At the r2SCAN level, Li3Zn2 (R-3m) (remark: doubtful) shows a cell parameter along the c axis of 13.61 Å. According to PBE, ordered PtGe0.5Si0.5 (P4/mmm) (pressurized to 4 GPa) (remark: doubtful) has a cell parameter along the c axis of 6.841 Å and a longest Pt bond length in the first coordination shell of 2.998 Å. According to PBE, Mg2SnSiN4 (I-4) (+0.75% isotropic strain within the (100) plane) has a cell parameter along the c axis of 8.956 Å, a mass density of 4.153 g/cc, an average nearest-neighbour interatomic distance of 1.901 Å, a shortest Si–X distance (X in the first shell) of 1.778 Å, a longest Si bond length in the first coordination shell of 1.779 Å and a perpendicular strain ε_⊥ along the (100) normal of -0.763 %. According to PBEsol, BiNb2Ge2Sb (P4mm) (+1.6% isotropic strain within the (100) plane) has a cell parameter along the c axis of 8.415 Å, a mass density of 9.314 g/cc, an average nearest-neighbour interatomic distance of 2.764 Å, a shortest Ge–X distance (X in the first shell) of 2.648 Å, a longest Ge bond length in the first coordination shell of 2.770 Å and a perpendicular strain ε_⊥ along the (100) normal of -1.179 %. At the PBEsol level, ordered Ta0.5Nb0.5N (P-6m2) (+1.5% uniaxial strain parallel to [11-20]) shows a cell parameter along the c axis of 11.44 Å, a mass density of 11.68 g/cc, an average nearest-neighbour interatomic distance of 2.207 Å, a shortest Ta–X distance (X in the first shell) of 2.204 Å, a longest Ta bond length in the first coordination shell of 2.228 Å and an average lateral strain of -0.334 %. At the r2SCAN level, Nb3Te4 (P63/m) (-2% uniaxial strain parallel to [1-100]) shows a cell parameter along the c axis of 3.683 Å, a mass density of 7.151 g/cc, an average nearest-neighbour interatomic distance of 2.798 Å, a shortest Nb–X distance (X in the first shell) of 2.781 Å, a longest Nb bond length in the first coordination shell of 3.053 Å and an average lateral strain of 0.554 %. Experiment gives unstrained Nb3Te4 (P63/m) a = 10.671, c = 3.647 Å (X-ray powder diffraction). According to PBEsol, TaNb3N4 (P-6m2) (+1% biaxial strain in the (10-10) plane) has a cell parameter along the c axis of 11.15 Å, a mass density of 10.12 g/cc, an average nearest-neighbour interatomic distance of 2.195 Å, a shortest N–X distance (X in the first shell) of 2.194 Å, a longest N bond length in the first coordination shell of 2.217 Å and a perpendicular strain ε_⊥ along the (10-10) normal of -0.644 %. According to PBEsol, KLiSe (P4/nmm) (+1.6% uniaxial strain parallel to [100]) has a cell parameter along the c axis of 7.139 Å, a mass density of 2.882 g/cc, an average nearest-neighbour interatomic distance of 2.838 Å, a shortest Li–X distance (X in the first shell) of 2.615 Å, a longest Li bond length in the first coordination shell of 2.650 Å and an average lateral strain of -0.366 %. In experiments on unstrained KLiSe (P4/nmm), a = 4.517, c = 7.241 Å (diffraction). According to r2SCAN, TaZr2N3 (I4/mmm) (+1.5% uniaxial strain parallel to [100]) has a cell parameter along the c axis of 13.55 Å, a mass density of 9.652 g/cc, an average nearest-neighbour interatomic distance of 2.230 Å, a shortest Ta–X distance (X in the first shell) of 2.241 Å, a longest Ta bond length in the first coordination shell of 2.269 Å and an average lateral strain of -0.503 %. At the PBE level, w-BN (P63mc) (-1% biaxial strain in the (10-10) plane) shows a cell parameter along the c axis of 4.182 Å, a mass density of 3.515 g/cc, an average nearest-neighbour interatomic distance of 1.557 Å, a shortest N–X distance (X in the first shell) of 1.557 Å, a longest N bond length in the first coordination shell of 1.567 Å and a perpendicular strain ε_⊥ along the (10-10) normal of 0.207 %. As measured, unstrained BN (w-BN (wurtzite), P63mc) has a density of 3.454 g/cm³. As measured, unstrained BN (w-BN, P63mc) has a = 2.55, c = 4.213 Å (298 K, X-ray structural analysis). At the PBEsol level, ordered ZnS0.6Te0.4 (R3m) (-3% uniaxial strain parallel to [11-20]) shows a cell parameter along the c axis of 49.25 Å, a mass density of 5.071 g/cc, an average nearest-neighbour interatomic distance of 2.388 Å, a shortest Zn–X distance (X in the first shell) of 2.295 Å, a longest Zn bond length in the first coordination shell of 2.623 Å and an average lateral strain of 0.865 %. According to PBE, Li2BiNbO6 (R3) (+1% isotropic strain within the (10-10) plane) has a cell parameter along the c axis of 14.31 Å, a mass density of 5.912 g/cc, an average nearest-neighbour interatomic distance of 1.989 Å, a shortest Li–X distance (X in the first shell) of 1.991 Å, a longest Li bond length in the first coordination shell of 2.299 Å and a perpendicular strain ε_⊥ along the (10-10) normal of -0.603 %.